Simulation summary

Cu2GeS3 in Fdd2, (010) surface, 16.7 Å film
functional: mBEEF
calculated smallest direct gap: 0.635 eV
experiment: bulk Cu2GeS3 (Cc): band gap 1.65 eV (powder, 295 K, quantum-efficiency edge)

Ag₄CaP₂ in Cmmm, orthorhombic
functional: r2SCAN+D3(BJ)
density of states within about 0.4 eV of the Fermi level: 0.239 states/eV per atom

A-site-ordered perovskite CaCu₃Mn₄O₁₂, bismuth at the manganese position (BiMn), on 1 of 8 sublattice sites
functional: PBEsol+DMFT
largest lasting moment of a d shell in the paramagnet: 3.082 μB
largest instantaneous moment of a d shell: 3.275 μB

Al₂Co₃Ti₅ in P4/mmm, tetragonal
functional: BEEF-vdW
remark: doubtful
density of states within about 0.2 eV of the Fermi level: 0.916 states/eV per atom
spin polarisation near the Fermi level: -4.69 %
largest spin moment on one atom: 0.613 μB

Ga₃In₅Se₆Te₂ in P1, triclinic, cadmium at the indium position (CdIn) (site 1 of 5), on 1 of 10 sublattice sites
functional: HSE06+D3(BJ)
calculated widest gap near the Fermi level: 0.933 eV
calculated gap between filled and empty levels: 0.000 eV

AlCrFeW in F4̄3m, cubic, neutral chromium on the aluminum site (CrAl), 32-atom cell, chemical potentials of the pure elements
functional: MACE-MPA-0 (machine-learned potential)
defect formation energy: 0.79 eV

Hg₃SeTe₄Zn₂ in C2, monoclinic
functional: HSE06
remark: doubtful: it includes the strain energy of another functional's geometry
energy of mixing from Zn5SeTe4 and Hg5SeTe4 in the I-4 structure: 4.356 meV/atom

La₂PPt₂Sb in P3m1, trigonal, neutral antimony on the phosphorus site (SbP), periodic cell with 24 atoms
functional: r2SCAN
mean outward shift of the defect site's first shell of neighbours: 0.141 Å
largest shift of a host atom: 0.807 Å

gallium(II) sulfide in R3̄m, rhombohedral, germanium at the sulfur position (GeS), on 1 of 14 sublattice sites
functional: rVV10
substitution energy: 2.77 eV

CrNa₃O₄(1 0 0) surface in I4̄2m, tetragonal, slab thickness = 12.5 Å
functional: GAM
remark: doubtful: it includes the strain energy of another functional's geometry
surface energy: 0.64 J/m²

SrScPt2Zn in I-4m2, neutral Pt interstitial, 25-atom cell
functional: optB88-vdW
density of states within about 0.4 eV of the Fermi level: 0.515 states/eV per atom

Co₄MgY in F4̄3m, cubic
functional: SevenNet-l3i5 (machine-learned potential)
Poisson's ratio (Hill average): 0.350
longitudinal speed of sound in a polycrystal: 4.815 km/s
transverse speed of sound in a polycrystal: 2.313 km/s
elastic Debye temperature: 317.9 K

Ge₅Si in C2, monoclinic
functional: AM05
calculated widest gap near the Fermi level: 0.583 eV
calculated gap between filled and empty levels: 0.583 eV

In2AlAs3 in Imm2, (010) surface, 6.3 Å film
functional: LDA
remark: doubtful: it includes the strain energy of another functional's geometry
surface energy: 0.73 J/m²

Ge₂SiSn in Pmc2₁, orthorhombic, neutral germanium on the silicon site (GeSi) (site 2 of 2), 32-atom cell, chemical potentials of the pure elements
functional: HSE06
remark: doubtful: it includes the strain energy of another functional's geometry
defect formation energy: -0.12 eV

Ba2Pd3AgSb4 in P-4m2
functional: PBEsol
density of states within about 0.4 eV of the Fermi level: 0.440 states/eV per atom

wurtzite copper hydride(112̄0) surface, slab thickness = 7.1 Å
functional: LDA
ionization potential: 4.80 eV

PbSe₄Sn₂Zn in P1, triclinic
functional: PBEsol
volume: 26.7 Å³ per atom

Co₅Pd₂Pt₃ in P4/mmm, tetragonal
functional: r2SCAN
density of states within about 0.4 eV of the Fermi level: 0.854 states/eV per atom
spin polarisation near the Fermi level: -66.88 %
largest spin moment on one atom: 2.116 μB

Ge₂MoPt₂Si in Pmc2₁, orthorhombic, neutral vacant germanium site (VGe) (next to 2 Ge, 1 Mo and 5 Pt), periodic cell with 24 atoms
functional: PBEsol
density of states within about 0.4 eV of the Fermi level: 0.336 states/eV per atom

Mo₂Se₈TaW in Imm2, orthorhombic, scandium at the molybdenum position (ScMo), on 1 of 4 sublattice sites
functional: rVV10
density of states within about 0.4 eV of the Fermi level: 0.596 states/eV per atom

SnN2 in Pa-3, neutral N vacancy, 24-atom cell
functional: PBEsol
remark: doubtful
net spin moment of the cell: 0.116 μB
largest spin moment on one atom: 0.018 μB

Ti3Si in Cmcm, As substituting for Si, 1 in 8
functional: r2SCAN
remark: doubtful: the cells may differ in a second way, such as a distortion that only some of them made, so their differences needn't come from the stated change
lattice constant a: 6.045 Å
lattice constant b: 9.140 Å
lattice constant c: 4.501 Å
mean distance from the doped site to its 12 nearest neighbours: 2.824 Å
change in volume per atom: 0.613 %

lithium borocarbide(112̄0) surface in P6₃/mmc, hexagonal, slab thickness = 6.9 Å
functional: MACE-MPA-0 (machine-learned potential)
surface energy: 2.74 J/m²